We ran DFT (r2SCAN) on Ni-site Fe (Fe_{Ni}) in orthorhombic Ta₂Rh₅Ni in Pbam, #55 (1/4 substitution) and found that its lattice parameter a is 5.415 angstrom, its unit-cell parameter b is 10.80 angstrom, its unit-cell edge length c is 3.865 angstrom, its ⟨dNN⟩ (dopant site, 12-fold coordination) is 2.707 angstrom and its relative variation of the volume per atom is 0.444 %.
We ran DFT (r2SCAN) on In-site Mg (Mg_{In}) (site 3 of 4) in monoclinic ordered In₀.₅Ga₀.₅P₀.₈₇₅As₀.₁₂₅ in Cm, #8 (doped with 25% magnesium) and found that its lattice parameter a is 13.52 angstrom, its unit-cell parameter b is 3.986 angstrom, its unit-cell edge length c is 13.91 angstrom, its ⟨dNN⟩ (dopant site, 4-fold coordination) is 2.505 angstrom and its relative variation of the volume per atom is -0.895 %.
We ran hybrid DFT (HSE06) on Mg-site S (S_{Mg}) in tetragonal magnesium dicarbide in P4₂/mnm, #136 (1/16 substitution) and found that its lattice parameter a is 3.942 angstrom, its unit-cell edge length c is 4.900 angstrom, its ⟨dNN⟩ (dopant site, 2-fold coordination) is 2.066 angstrom and its relative variation of the volume per atom is -0.288 %.
We ran DFT (r2SCAN) on monoclinic Ti₈Nb₂CrSb₅ in C2, #5 and found that its lattice parameter a is 11.74 angstrom, its unit-cell parameter b is 10.47 angstrom and its unit-cell edge length c is 5.311 angstrom.
We ran DFT (PBEsol) on Co3Pt3Ni in R3m and found that its lattice parameter a is 2.645 angstrom, its unit-cell edge length c is 44.23 angstrom, its mass per unit volume is 15.25 g/cc, its mean nearest-neighbor separation is 2.528 angstrom and its shortest interatomic distance is 2.418 angstrom.
We ran DFT (r2SCAN) on N-site S (S_{N}) (site 3 of 4) in orthorhombic Y₃Sc₄N₇ in Immm, #71 (1/14 substitution) and found that its lattice parameter a is 3.328 angstrom, its unit-cell parameter b is 4.771 angstrom, its unit-cell edge length c is 23.46 angstrom, its ⟨dNN⟩ (dopant site, 6-fold coordination) is 2.542 angstrom and its relative variation of the volume per atom is 3.451 %.
When hexagonal Zr₂In in P6₃/mmc, #194 is calculated with DFT (r2SCAN), the lattice parameter a is 5.061 angstrom, the unit-cell edge length c is 6.050 angstrom, the mass per unit volume is 7.356 g/cc, the mean nearest-neighbor separation is 2.956 angstrom and the shortest interatomic distance is 2.922 angstrom.
We ran DFT (r2SCAN) on LaRhPdSbAs in P4/nmm and found that its lattice parameter a is 4.523 angstrom and its unit-cell edge length c is 10.12 angstrom.
When orthorhombic LaZn₂GaAl in Imm2, #44 is calculated with DFT (r2SCAN), the lattice parameter a is 4.241 angstrom, the unit-cell parameter b is 4.258 angstrom, the unit-cell edge length c is 10.87 angstrom, the mass per unit volume is 6.200 g/cc, the mean nearest-neighbor separation is 2.667 angstrom and the shortest interatomic distance is 2.494 angstrom.
We ran DFT (r2SCAN) on Ba-site Lu (Lu_{Ba}) (site 1 of 2) in 4H-BaCrO₃ (1/8 substitution) (remark: not the ground state) and found that its lattice parameter a is 5.602 angstrom, its unit-cell edge length c is 9.288 angstrom and its relative variation of the volume per atom is -1.306 %.
Experimentally, Ba3Nb2O8 (R-3m) has a = 6.048, c = 21.289 Å (diffraction). When palmierite-type Ba₃Nb₂O₈ is calculated with DFT (r2SCAN), the lattice parameter a is 6.062 angstrom and the unit-cell edge length c is 21.36 angstrom.
We ran DFT (PBEsol) on monoclinic Rh₂Ga₅ in C2/c, #15 and found that its lattice parameter a is 13.00 angstrom, its unit-cell parameter b is 4.738 angstrom, its unit-cell edge length c is 7.289 angstrom, its mass per unit volume is 8.421 g/cc, its mean nearest-neighbor separation is 2.494 angstrom and its angle between the a and c axes of the conventional cell is 103.0 deg.
We ran r2SCAN+D3(BJ) on S-site Br (Br_{S}) in monoclinic ordered HfS₀.₅Se₁.₅ in P2/m, #10 (1/4 substitution) and found that its lattice parameter a is 6.205 angstrom, its unit-cell parameter b is 3.718 angstrom, its unit-cell edge length c is 12.88 angstrom, its ⟨dNN⟩ (dopant site, 3-fold coordination) is 2.811 angstrom and its relative variation of the volume per atom is 0.573 %.
We ran DFT (r2SCAN) on Ag substituting for Mg in SrMg2PtGe in I4mm (1 in 10) and found that its lattice parameter a is 4.441 angstrom, its unit-cell edge length c is 11.32 angstrom, its ⟨dNN⟩ (dopant site, 8-fold coordination) is 2.939 angstrom and its relative variation of the volume per atom is -0.642 %.
We ran DFT (r2SCAN) on Al-site Ru (Ru_{Al}) (site 2 of 2) in D022 titanium trialuminide in I4/mmm, #139 (1/27 substitution) and found that its lattice parameter a is 3.838 angstrom, its unit-cell edge length c is 8.458 angstrom, its ⟨dNN⟩ (dopant site, 12-fold coordination) is 2.755 angstrom and its relative variation of the volume per atom is -0.488 %.
When trigonal Cs₂SO₃ in P3̄m1, #164 is calculated with hybrid DFT (HSE06), the lattice parameter a is 6.470 angstrom, the unit-cell edge length c is 7.943 angstrom, the mass per unit volume is 3.989 g/cc, the mean nearest-neighbor separation is 2.072 angstrom and the mean separation ⟨d⟩ between sulfur and its 3 closest neighbors is 1.519 angstrom.
Measurements on EuPd3 (Pm-3m) find a = 4.1 Å (Cu3Au type). When cubic EuPd₃ in Pm3̄m, #221 is calculated with DFT (PBEsol), the lattice parameter a is 4.098 angstrom, the mass per unit volume is 11.37 g/cc, the mean nearest-neighbor separation is 2.897 angstrom and the shortest interatomic distance is 2.897 angstrom.
We ran hybrid DFT (HSE06) on P substituting for V in LaVO4 in P21/c (25% P) and found that its lattice parameter a is 6.661 angstrom, its unit-cell parameter b is 7.242 angstrom, its unit-cell edge length c is 8.362 angstrom, its ⟨dNN⟩ (dopant site, 4-fold coordination) is 1.543 angstrom and its relative variation of the volume per atom is -1.739 %.
We ran DFT (r2SCAN) on rhombohedral V₃Mo₄ in R3̄, #148 and found that its lattice parameter a is 11.52 angstrom and its unit-cell edge length c is 5.304 angstrom.
We ran DFT (r2SCAN) on hexagonal Mg₃Y₃CuSi₂ in P6̄2m, #189 and found that its lattice parameter a is 7.190 angstrom and its unit-cell edge length c is 4.266 angstrom.
We ran r2SCAN+rVV10 on W-site Fe (Fe_{W}) (next to 3 Se and 3 Te) in hexagonal TaW₃Se₆Te₂ in P6̄m2, #187 (1/9 substitution) and found that its lattice parameter a is 3.399 angstrom, its unit-cell edge length c is 26.67 angstrom, its ⟨dNN⟩ (dopant site, 6-fold coordination) is 2.598 angstrom and its relative variation of the volume per atom is -0.007 %.
When Al-site Sn (Sn_{Al}) (site 2 of 5) in monoclinic In₂Al₅As₇ in Cm, #8 (1/15 substitution) is calculated with DFT (r2SCAN), the lattice parameter a is 13.62 angstrom, the unit-cell parameter b is 4.142 angstrom, the unit-cell edge length c is 12.33 angstrom, the ⟨dNN⟩ (dopant site, 4-fold coordination) is 2.661 angstrom and the relative variation of the volume per atom is 1.739 %.
When Au-site Cd (Cd_{Au}) in hexagonal NbAu₂ in P6/mmm, #191 (1/18 substitution) is calculated with DFT (r2SCAN), the lattice parameter a is 4.669 angstrom, the unit-cell edge length c is 2.750 angstrom, the ⟨dNN⟩ (dopant site, 11-fold coordination) is 2.908 angstrom and the relative variation of the volume per atom is 0.554 %.
We ran DFT (r2SCAN) on rhombohedral ordered ZnS₀.₅Te₀.₅ in R3m, #160 and found that its lattice parameter a is 4.074 angstrom and its unit-cell edge length c is 39.97 angstrom.